{"compound": "rhombohedral ScInGa₂O₆", "space_group": "No. 146", "system": "+1.5% biaxial strain in the (0001) plane", "method": "r2SCAN", "strain energy [meV per atom]": 6.142, "half-trace of the in-plane stress tensor (compression negative) [GPa]": 6.097}
{"compound": "orthorhombic ordered Ta₀.₅Nb₀.₅As₀.₅P₀.₅", "space_group": "No. 44", "system": "-0.5% biaxial strain in the (100) plane", "method": "PBE", "distance from Ta to its farthest first-shell neighbor [Å]": 2.621, "strain perpendicular to the (100) plane [%]": 0.426}
{"compound": "AlB2", "space_group": "P6/mmm", "experiment": "highest zone-centre phonon 980 cm⁻¹ (hexagonal AlB2-type, Raman scattering)", "method": "PET-OMAD-S (machine-learned potential)", "remark": "without LO-TO splitting", "highest Γ-point phonon frequency [cm^-1]": 939}
{"compound": "monoclinic Zr₂N₂O", "space_group": "No. 11", "system": "-3% biaxial strain in the (001) plane", "method": "PET-MAD-S 1.6 (machine-learned potential)", "atomic volume [Å3/atom]": 12}
{"compound": "orthorhombic ordered Sn₀.₅Ge₀.₂₅Si₀.₂₅O₂", "space_group": "No. 35", "method": "MACE-MPA-0 (machine-learned potential)", "formation enthalpy [eV per atom]": -2.0}
{"compound": "trigonal GaAl₂P₂As", "space_group": "No. 156", "method": "LDA", "hole effective mass (harmonic mean over directions) [m0]": 0.214}
{"compound": "cubic Zr₄Co₇Ge₆", "space_group": "No. 229", "system": "+1% uniaxial strain along [110]", "method": "PBE", "crystallographic density Dx [g/cc]": 8.185, "average distance from each atom to its closest neighbor [Å]": 2.519, "shortest Co nearest-neighbour distance [Å]": 2.430, "distance from Co to its farthest first-shell neighbor [Å]": 2.527, "mean strain normal to the load axis [%]": -0.236}
{"compound": "tetragonal ordered Mg₀.₅Zn₀.₅SnO₂", "space_group": "No. 129", "system": "at 1 GPa", "method": "PBE+D3(BJ)", "calculated Eg^dir [eV]": 1.553}
{"compound": "cinnabar (HgS)", "experiment": "band gap 2.1 eV (cinnabar (alpha), direct)", "method": "HSE06", "calculated Eg [eV]": 1.8}
{"compound": "B2 CdAu", "space_group": "No. 221", "method": "LDA", "D(E) averaged from about 0.2 eV below to about 0.2 eV above EF [states/eV per atom]": 0.248, "⟨vF⟩ [10⁵ m/s]": 15.33}
{"compound": "Y2Ni2Ga2O9", "space_group": "Pbam", "method": "PBE+U", "lattice parameter along the a axis [Å]": 7.143, "unit cell dimension b [Å]": 8.912, "c [Å]": 6.035}
{"compound": "BiTe", "space_group": "P-3m1", "system": "-1.2% biaxial strain in the (0001) plane", "method": "PET-OMAD-S+D3(BJ) (machine-learned potential)", "strain energy [meV per atom]": 1.070, "half-trace of the in-plane stress tensor (compression negative) [GPa]": -0.485}
{"compound": "rhombohedral NaBiS₂", "space_group": "No. 166", "system": "at 4.5 GPa", "method": "PBEsol", "atomic volume [Å3/atom]": 22}
{"compound": "rhombohedral CeC₃O₆H₃", "space_group": "No. 160", "method": "r2SCAN", "near-EF spin polarization [%]": 100, "largest local spin magnetic moment μ_spin [μ_B]": 0.963}
{"compound": "Ga5AlAs6", "space_group": "Cm", "system": "-1.5% biaxial strain in the (001) plane", "method": "PBE", "calculated Eg^dir [eV]": 0.490}
{"compound": "BaSrHf2O6", "space_group": "I-42m", "method": "PBE", "lattice parameter along the a axis [Å]": 5.862, "c [Å]": 8.376, "crystallographic density Dx [g/cc]": 7.823, "average distance from each atom to its closest neighbor [Å]": 2.225}
{"compound": "monoclinic ordered Hf₀.₂₅Zr₀.₂₅Ti₀.₅Si₂", "space_group": "No. 8", "system": "+0.8% biaxial strain in the (001) plane", "method": "PBE", "lattice parameter along the a axis [Å]": 7.290, "unit cell dimension b [Å]": 7.305, "c [Å]": 7.283, "crystallographic density Dx [g/cc]": 5.219, "average distance from each atom to its closest neighbor [Å]": 2.554, "shortest Si nearest-neighbour distance [Å]": 2.419}
{"compound": "Sc3InN4", "space_group": "C2/m", "system": "+1.5% biaxial strain in the (001) plane", "method": "PBE", "distance from N to its farthest first-shell neighbor [Å]": 2.378, "strain perpendicular to the (001) plane [%]": -0.960}
{"compound": "Mg₂SnBr₆", "system": "2D form, +0.8% biaxial strain in its plane", "method": "PBEsol", "strain energy [meV per atom]": 0.479, "mean normal membrane stress (tension positive) [N/m]": 0.279}
{"compound": "trigonal Pb₄C₃Ge", "space_group": "No. 156", "method": "LDA", "D(E) averaged from about 0.2 eV below to about 0.2 eV above EF [states/eV per atom]": 0.295}
{"compound": "tetragonal ordered Ga₀.₈Al₀.₂N", "space_group": "No. 119", "experiment": "Ga0.8Al0.2N (alloy, wurtzite, P63mc): band gap 3.88 eV (film, 295 K, optical transmission)", "method": "HSEsol", "calculated Eg [eV]": 3.1}
{"compound": "ScIn3N4", "space_group": "Pm-3m", "system": "-4.5% biaxial strain in the (001) plane", "method": "MACE-MPA-0+D3(BJ) (machine-learned potential)", "remark": "without LO-TO splitting", "highest Γ-point phonon frequency [cm^-1]": 572}
{"compound": "8H-SiC", "system": "started as P63mc", "experiment": "SiC (hexagonal, P63mc): Young's modulus 400 GPa (single crystal, whisker); SiC (α (mainly 6H), P63mc): shear modulus 195 GPa (ceramic, hot-pressed, Al-based sintering aid, ultrasonic wave speeds)", "method": "non-SCC DFTB (tight binding)", "Hill-averaged shear modulus GH [GPa]": 186.4, "isotropic Young's modulus in the Voigt–Reuss–Hill (VRH) scheme [GPa]": 425.5, "C11 [GPa]": 460.9, "C12 [GPa]": 83.78, "C13 [GPa]": 49.23, "C33 [GPa]": 494.0}
{"compound": "tetragonal AgCu", "space_group": "No. 123", "system": "+3% uniaxial strain along [001]", "method": "EAM (force field)", "atomic volume [Å3/atom]": 15}
{"compound": "BaCaRu2O6", "space_group": "I-42m", "system": "on the lattice of SrCaRu2O6", "method": "PBE", "D(E) averaged from about 0.2 eV below to about 0.2 eV above EF [states/eV per atom]": 0.447, "near-EF spin polarization [%]": -36.37, "largest local spin magnetic moment μ_spin [μ_B]": 1.276}
{"compound": "L10 NiFe", "experiment": "Fe0.5Ni0.5 (alloy, Fm-3m): ordered moment 2.6 μB (for Fe, neutron diffraction and magnetometry)", "method": "AM05", "D(E) averaged from about 0.2 eV below to about 0.2 eV above EF [states/eV per atom]": 0.632, "⟨vF⟩ [10⁵ m/s]": 4.596, "near-EF spin polarization [%]": -33.71, "largest local spin magnetic moment μ_spin [μ_B]": 2.532}
{"compound": "VPS₄", "system": "2D form", "method": "r2SCAN+rVV10", "WF [eV]": 5.1}
{"compound": "GeHf2O6", "space_group": "C222", "method": "PBE", "me* [m0]": 0.64}
{"compound": "CuAu-ordered In₀.₅Ga₀.₅Sb", "method": "PBEsol", "remark": "doubtful: the k-mesh, or the interpolation on it, may be too coarse", "θD from the mean sound velocity [K]": 200.3}
{"compound": "InGaAl2Sb4", "space_group": "Cm", "system": "+1% uniaxial strain along [001], other dimensions held", "method": "PBE+D3", "calculated Eg [eV]": 0.4}
{"compound": "rhombohedral TaMoC₂", "space_group": "No. 166", "system": "+2.4% biaxial strain in the (10-10) plane", "method": "PBEsol", "atomic volume [Å3/atom]": 11}
{"compound": "tetragonal GaBP₂", "space_group": "No. 115", "method": "r2SCAN", "θD from the mean sound velocity [K]": 645.2}